Mn5Se2S3 in R3m, rhombohedral by r2SCAN+rVV10 => heat of formation -1.01 eV atom⁻¹
GeS2Br6F6 in Pa-3, cubic by r2SCAN+D4 => heat of formation -1.15 eV atom⁻¹
CeZnAsN in R-3m, rhombohedral by r2SCAN => heat of formation -1.14 eV atom⁻¹
K2MnWO5 (potassium manganese tungsten oxide) in P4mm, tetragonal by r2SCAN+U => heat of formation -2.10 eV atom⁻¹
NiSeO3 in Pnma, orthorhombic by r2SCAN+U => heat of formation -1.07 eV atom⁻¹ [measured: NiSeO3 (phase not stated): formation enthalpy = -135.6 kcal/mol (298 K)]
BaBe2N2 (barium beryllium nitride) in Pmc2_1, orthorhombic by r2SCAN+rVV10 => heat of formation -0.91 eV atom⁻¹
Ho-In compound Ho5In3 in I4/m, tetragonal by r2SCAN => heat of formation -0.51 eV atom⁻¹
CsMoTc2As3 (cesium molybdenum technetium arsenide) in P2_1/m, monoclinic by r2SCAN+rVV10 => heat of formation -0.40 eV atom⁻¹
CeNi3RhB in P6/mmm by r2SCAN => heat of formation -0.48 eV atom⁻¹
CsGaGe2Te6 in P1, triclinic by HSEsol => heat of formation -0.40 eV atom⁻¹
CaRu2Ge2 (calcium ruthenium germanide) in Fddd, orthorhombic by PBE => heat of formation -0.46 eV atom⁻¹
Ba3Bi2Si3O12 in P-1, triclinic by HSEsol => heat of formation -2.66 eV atom⁻¹
MnCrO3 (manganese chromium oxide) in Ibca, orthorhombic by r2SCAN+U => heat of formation -2.19 eV atom⁻¹
Pb2PO3F3 in Cc, monoclinic by r2SCAN+rVV10 => heat of formation -2.41 eV atom⁻¹
Ru3Ga2Ge3 in P-1 by r2SCAN => heat of formation -0.34 eV atom⁻¹
RhO(OH) in Pmn2_1, orthorhombic by r2SCAN => heat of formation -1.03 eV atom⁻¹
LiGaSe2 (lithium gallium selenide) in P4_12_12, tetragonal by r2SCAN+rVV10 => heat of formation -0.99 eV atom⁻¹
LiAlO2 (lithium aluminum oxide) in P6_3mc, hexagonal by r2SCAN => heat of formation -2.93 eV atom⁻¹ [measured: LiAlO2 (P41212): formation enthalpy = -1190 kJ/mol, or -3.08 eV/atom (298 K, Kubaschewski's thermochemical tables)]
La2MgSb4 (lanthanum magnesium antimonide) in P4/nmm, tetragonal by r2SCAN => heat of formation -0.92 eV atom⁻¹
SrAgAs (strontium silver arsenide) in P-6m2, hexagonal by r2SCAN => heat of formation -0.87 eV atom⁻¹
HgSi2S5 in P-4, tetragonal by PBE => heat of formation -0.54 eV atom⁻¹
Ba6Cr5SiO16 in R3, rhombohedral by HSE06 => heat of formation -2.64 eV atom⁻¹
CdBe4S5 (cadmium beryllium sulfide) in I-4, tetragonal by PBE => heat of formation -0.94 eV atom⁻¹
Sr2ZnTeO6 in P21/c by r2SCAN => heat of formation -2.23 eV atom⁻¹